Within PBE+D3(BJ), a 2D sheet of γ-zinc chloride (N = 2 layers) is found to have a cleavage energy E_cl of 0.20 J m⁻². CuPt-ordered In0.5Ga0.5Sb(11-20) in No. 160 (d_slab = 9.1 Å) was studied in DFT (PBE), where its conduction band minimum below the vacuum level equals 3.95 eV. Pb substituting for In in InGaAl2P4 in No. 111 (1/4 substitution) was studied in DFT (PBE), where its ΔE_sub equals 1.75 eV. Sc2AlGaN4 in No. 8 was studied in DFT (PBE), where its formation energy from the elements equals -1.18 eV/atom. Within DFT (r2SCAN), CaSbAsO6 in No. 149 is found to have a calculated VBM–CBM gap of 3.84 eV. rutile tungsten dioxide(100) (d_slab = 7.5 Å) was studied in AM05, where its surface energy γ equals 1.74 J m⁻². Al substituting for Sn (next to 3 Ge and 1 Si) in Sn2SiGe3 in No. 156 (1/8 substitution) was studied in DFT (LDA), where its mean density of states in a window of roughly ±0.4 eV centred on E_F equals 0.142 states/eV per atom. NbCd3(111) in No. 221 (d_slab = 7.3 Å) was studied in DFT (PBEsol), where its average nearest-neighbor distance ⟨d_NN⟩ equals 2.944 angstrom, its z_max − z_min of the slab's atomic positions equals 5.043 angstrom and its minimum nearest-neighbour distance equals 2.889 angstrom. Within DFT (PBEsol), pyrite-type palladium diselenide(001) (d_slab = 6.2 Å) is found to have a workfunction of 5.15 eV. As measured, PdSe2 (puckered pentagonal layered, Pbca) has a work function of 4.88 eV (film, 20 layers, Kelvin probe force microscopy). Within PBE+D3(BJ), a 2D sheet of tetragonal tin monoxide (1L) is found to have an average nearest-neighbor distance ⟨d_NN⟩ of 2.246 angstrom, a height difference Δz between the highest and lowest atoms of 2.371 angstrom and an a of 3.816 angstrom. FeSi-type PtGa(001) (d_slab = 7.5 Å) was studied in DFT (PBEsol), where its mean density of states in a window of roughly ±0.2 eV centred on E_F equals 0.359 states/eV per atom. Within MACE-MPA-0+D3(BJ) (machine-learned potential), ordered Cd0.5Mg0.5Te(11-20) in No. 156 (d_slab = 9.3 Å) is found to have a surface energy γ of 0.37 J m⁻². rock-salt zirconium nitride(110) (d_slab = 16.3 Å) was studied in DFT (PBEsol), where its workfunction equals 2.91 eV. When ZrN (Fm-3m) is measured, the work function is 3.9 eV. Within DFT (PBE), hcp titanium is found to have an a of 2.933 angstrom, a lattice parameter c of 4.643 angstrom, a crystallographic density D_x of 4.596 g/cm3, an average nearest-neighbor distance ⟨d_NN⟩ of 2.873 angstrom and a minimum nearest-neighbour distance of 2.873 angstrom. In the lab, Ti (P63/mmc) shows a = 2.95, c = 4.72 Å and a density of 4.5 g/cm³ (wire). Within DFT (LDA), Cu3Zn(11-20) in No. 166 (d_slab = 3.8 Å) is found to have a surface energy γ of 1.85 J m⁻². Within r²SCAN+rVV10, SnGe2SiO8 in Pm is found to have a calculated VBM–CBM gap of 2.47 eV. HfZrTiMoSi8 in No. 3 was studied in DFT (PBE), where its Zr–neighbour distance averaged over the 10 closest atoms equals 2.778 angstrom and its Hf–neighbour distance averaged over the 10 closest atoms equals 2.774 angstrom. Ge substituting for Al (site 3 of 3) in Ga5Al3Se8 in P3m1 (1 in 9) was studied in PBE+D3(BJ), where its a equals 3.774 angstrom, its lattice parameter c equals 32.01 angstrom, its mean distance between the dopant and its 4 nearest neighbours equals 2.576 angstrom and its per-atom volume change ΔV/V_0 equals 0.306 %. Within LAK, MgBi2TiO6(11-20) in No. 148 (d_slab = 11.3 Å) is found to have an ionization potential (IP) of 5.90 eV. ThCr2Si2-type LaCo2P2(101) (d_slab = 7.1 Å) was studied in DFT (PBEsol), where its average nearest-neighbor distance ⟨d_NN⟩ equals 2.313 angstrom, its z_max − z_min of the slab's atomic positions equals 5.984 angstrom and its minimum nearest-neighbour distance equals 2.116 angstrom. Zr substituting for Ti in C15 TiCo2 in Fd-3m (25% Zr) was studied in TPSS, where its mean density of states in a window of roughly ±0.4 eV centred on E_F equals 1.369 states/eV per atom. Within DFT (PBEsol), Sb substituting for Ge (next to 4 Ge) in ordered Ge0.75Si0.25 in No. 160 (1/21 substitution) is found to have a calculated largest eigenvalue gap in the neighborhood of the Fermi level of 0.210 eV and a calculated occupied-unoccupied gap of 0.000 eV. Within DFT (PBEsol), CoAuSi2 in No. 31 is found to have a mean density of states in a window of roughly ±0.2 eV centred on E_F of 0.372 states/eV per atom. The neutral In vacancy in Na2Li4InSb in No. 166 (cell size N_atoms = 32) was studied in DFT (r2SCAN), where its mean density of states in a window of roughly ±0.4 eV centred on E_F equals 0.269 states/eV per atom. TaMoN2 in No. 164 was studied in DFT (PBEsol), where its volume per atom equals 10.2 Å³/atom. Ta substituting for Os in pyrite-type OsS2 in Pa-3 (12.5% Ta) was studied in PBE+rVV10L (remark: doubtful: the moment doesn't fit the electron count, so bands are partly filled on this k-mesh), where its calculated occupied-unoccupied gap equals 0.000 eV. Within PW91, chalcopyrite silver gallium telluride is found to have a calculated VBM–CBM gap of 0.32 eV. As measured, it has a band gap of 1.32 eV. TiMoSi4(001) in No. 13 (d_slab = 11.8 Å) was studied in DFT (LDA), where its workfunction equals 4.82 eV. SrCuP(11-20) in No. 194 (d_slab = 6.2 Å) was studied in DFT (PBE), where its surface energy γ equals 0.93 J m⁻². Si3CGe2 in No. 8 was studied in DFT (PBE), where its a equals 15.84 angstrom, its length of lattice vector b equals 3.637 angstrom and its lattice parameter c equals 7.385 angstrom. Within SCAN, NaLiSe(110) in No. 216 (d_slab = 4.6 Å) (remark: doubtful: the cells may differ in a second way, such as a distortion that only some of them made, so their differences needn't come from the stated change) is found to have an ionization potential (IP) of 4.50 eV. Within EAM (force field), the (110) surface of TaNi2 in I4/mmm (11.2 Å film) is found to have a surface energy γ of 2.04 J m⁻².